| crystal | space group | system | theory | remark | result | measured |
|---|---|---|---|---|---|---|
| InAlN2 | Pna21 | - | HSE06@PBE | - | calculated band gap 2.58 eV | Al0.5In0.5N (alloy, wurtzite, P63mc): optical gap 2.56 eV (film, sputtered on sapphire, degenerate n-type 10^20-10^21 cm-3, Burstein-Moss shifted) |
| VMoSeTe3 | P3m1 | on the lattice of WMoSeTe3 | rev-vdW-DF2 | doubtful | density of states within about 0.2 eV of the Fermi level 0.288 states/eV per atom; spin polarisation near the Fermi level -11.55 % | - |
| β-TaNO | P21/c | -3.6% uniaxial strain along [001] | DFT (PBE) | - | volume 10.7 Å³ per atom | unstrained TaNO (P21/c): volume 10.66 Å³/atom (diffraction) |
| calcite CaCO3 | R-3c | - | DFT (PBE) | - | lowest optical phonon at the zone centre (negative if imaginary) 111.1 cm⁻¹; mean electronic relative permittivity 2.719; long-wavelength refractive index (mean over directions) 1.649; birefringence (extraordinary less ordinary index) -0.188 | electronic permittivity 2.182 (calcite, along c, extrapolated from visible refractive index, refractive index dispersion), refractive index 1.59 (powder, mean index), size of the birefringence 0.172 (calcite, at 589 nm) |
| Gd3AlC | Pm-3m | +1% biaxial strain in the (001) plane | DFT (r2SCAN) | - | calculated band gap 0.00 eV | - |
| wurtzite GaP | P63mc | +1.5% uniaxial strain along [1-100] | HSE06@PBE | - | calculated band gap 1.98 eV | GaP (P63mc): band gap 2.19 eV (nanostructure, film, 10 K, photoluminescence excitation) |
| VSnSe4 | P-3m1 | - | DFT (r2SCAN) | - | net moment 0.18 μB per atom | - |
| Ni2TlAl | P4/mmm | - | DFT (r2SCAN) | - | calculated band gap 0.00 eV | - |
| W2SiC | P4/mmm | - | DFT (r2SCAN) | - | bulk modulus 258 GPa | - |
| Pd2NiPtGe4 | Pm | -1.6% biaxial strain in the (001) plane | DFT (LDA) | - | volume 14.9 Å³ per atom | - |
| Hf2N2ClBr | - | two-dimensional structure | HSE06@PBE | doubtful | electron affinity 3.74 eV | - |
| InGaAl2O6 | R3 | -3.6% biaxial strain in the (10-10) plane | GW (G₀W₀@PBE) | - | calculated band gap 5.49 eV | - |